Calculations on TiSi (titanium monosilicide) (No. 62) with DFT (r2SCAN) yield an E_form of -0.81 eV atom⁻¹. In experiments on TiSi (orthorhombic, Pnma), the formation enthalpy is -0.85 eV/atom. Calculations on Ni2Si (dinickel silicide) (No. 62) with optB86b-vdW on r²SCAN geometries yield an E_form of -0.54 eV atom⁻¹. As measured, Ni2Si (Pnma) has a formation enthalpy of -141 kJ/mol (thermochemical value of Oelsen and Samson-Himmelstjerna).